Simulation summary

| compound | space group | system | method | magnetic moment per atom [μ_B/atom] | experiment |
|---|---|---|---|---|---|
| YTiO3 | #156 | pressurized to 5 GPa | r²SCAN | 0.20 | YTiO3 (orthorhombic GdFeO3-type perovskite, Pnma) at ambient pressure: saturation moment per atom = 0.168 μB (single crystal, 5 K, SQUID magnetometry) |